Measurements on InAgTe2 (I-42d) find a formation enthalpy of -115.1 kJ/mol (powder, 298 K, solid-state EMF at 420-489 K). We ran PET-OMat-S (machine-learned potential) on chalcopyrite InAgTe2 and found that its enthalpy of formation is -0.30 eV atom⁻¹.
We ran DFT-r2SCAN on NiSnBiSb in Pm (remark: doubtful: it includes the strain energy of another functional's geometry) and found that its enthalpy of formation is 0.19 eV atom⁻¹.